At the DFT-PBEsol level, SnC₃Si (space group R3m) shows a calculated band gap of 0.23 eV.

According to AM05, KAuS (space group Cmcm) (-0.8% axial strain in the [001] direction) has an effective mass of electrons of 0.50 m0.

At the SevenNet-l3i5 (machine-learned potential) level, Ga₂InBAs₄ (space group Pm) ((001)-plane biaxial strain: +3.6%, cell clamped out of plane) shows an E(ε) − E(0) of 20.28 meV per atom and an average in-plane stress (tensile positive) of 3.775 GPa.

According to DFT-PBE, SiO2 (space group Pna21) (+1.5% shear strain between [100] and [010]) (remark: doubtful) has a hole conductivity effective mass (directional harmonic mean) of 2.342 m0.

Experiment gives As (gray, rhombohedral, R-3m) a density of 5720 kg/m³ (293 K). According to DFT-r2SCAN, As (space group Pm-3m) has a crystal density of 6.274 g cm⁻³, an average nearest-neighbour interatomic distance of 2.707 Å, a lattice constant a of 2.707 Å and a ⟨dNN⟩ (As site, 6-fold coordination) of 2.707 Å.

At the EAM (force field) level, Co₃Pt₂Ni₃ (space group P4̄m2) ((001)-plane biaxial strain: +1%) shows a volume per atom of 11.7 Å³/atom.

At the MACE-MPA-0 (machine-learned potential) level, Sc₂InHf₂N₅ (space group R3̄m) (remark: without LO-TO splitting) shows a maximum zone-center phonon frequency (no LO-TO splitting) of 595 cm⁻¹.

In experiments on unstrained Pt3Fe (Pm-3m), the volume is 14.42 Å³/atom (diffraction). According to DFT-PBEsol, Pt₃Fe (space group Cmmm) ((001)-plane biaxial strain: +1.5%) has a volume per atom of 14.6 Å³/atom.